HSE06 run on (11-20) CdMgSSe surface (space group P3m1), t_film = 4.2 Å finished: calculated bandgap energy = 3.70 eV
HSE06 run on Ti2NbRh3 (space group P4/mmm), (110) surface, 4.1 Å film finished: calculated bandgap energy = 0.00 eV
HISS run on (110) CdPb2SeTe2 surface (space group C2/m), t_film = 4.2 Å finished: calculated bandgap energy = 2.22 eV
PBEsol run on PdK2S2, (100)-oriented film, thickness of about 9 Å, with substitution of the outermost K by Rb finished: calculated bandgap energy = 0.00 eV
r2SCAN+rVV10 run on BaRuP (space group P4/nmm) finished: calculated bandgap energy = 0.00 eV
HSE06 run on (110) SnTa2O6 surface (space group C2/m), t_film = 10.6 Å finished: calculated bandgap energy = 3.83 eV
HISS run on InAg2Sr2, (101)-oriented film, around 9 Å in thickness, indices relative to the ordered structure's axes, outermost Sr exchanged for Ca finished: calculated bandgap energy = 0.00 eV
HSEsol run on (100) AlCuLaSi2 surface (space group I-4m2), t_film = 6.1 Å finished: calculated bandgap energy = 0.00 eV
TM run on (001) NiTa surface (space group P4/nmm), t_film = 11.5 Å finished: calculated bandgap energy = 0.00 eV
HSE06 run on (100) Rb2PBr5 surface (space group I4mm), t_film = 19.3 Å finished: calculated bandgap energy = 3.04 eV
PBEsol run on Zn2Cu2Au2Pd, (001)-oriented film, film thickness ~12 Å, plane indexed on the ordered lattice finished: calculated bandgap energy = 0.00 eV
HSEsol run on (111) vacancy-ordered double perovskite ZrCs2Cl6 surface, t_film = 12.0 Å finished: calculated bandgap energy = 5.10 eV; vs measured: ZrCs2Cl6 (Fm-3m): optical gap 4.77 eV (nanostructure, UV-visible absorption onset)
HSE06 run on (11-20) Bi2ZrHf3P2 surface (space group P3m1), t_film = 9.5 Å finished: calculated bandgap energy = 0.00 eV
r2SCAN+rVV10 run on Sr2CoWO6 (space group I4/m), (100) surface, 11.0 Å film (remark: not the ground state) finished: calculated bandgap energy = 0.17 eV
revTPSS run on BiAlO3 (space group C2/m) finished: calculated bandgap energy = 2.71 eV
HISS run on V5Se2S2 (space group C2/m) finished: calculated bandgap energy = 0.00 eV
rVV10+SOC run on UO2F2 (space group R-3m) finished: calculated bandgap energy = 1.70 eV
LDA run on (100) Al2Ni3 surface (space group Fdd2), t_film = 8.4 Å finished: calculated bandgap energy = 0.00 eV
HSEsol run on (110) NiB surface (space group I4_1/amd), t_film = 5.2 Å finished: calculated bandgap energy = 0.00 eV; vs measured: bulk NiB (Cmcm): band gap 0 eV (metallic, no gap)
HSE06 run on Ni3ZnO7 (space group R-3) finished: calculated bandgap energy = 2.65 eV
HSE06 run on Sc3Ir2In3, (10-10) film, about 13 Å thick (on the ordered crystal's own axes), with Hf for the outermost Sc finished: calculated bandgap energy = 0.00 eV
r2SCAN run on Cs2InBiI6 (space group Fm-3m) finished: calculated bandgap energy = 0.53 eV
PBEsol run on Ba2Sc2Cu2Te3Se3 (space group Cm) (remark: doubtful: the gap is so narrow that the bands may be crossed or inverted) finished: calculated bandgap energy = 0.12 eV
HSE06 run on (100) Ga2BAs2Sb surface (space group Imm2), t_film = 5.8 Å finished: calculated bandgap energy = 0.77 eV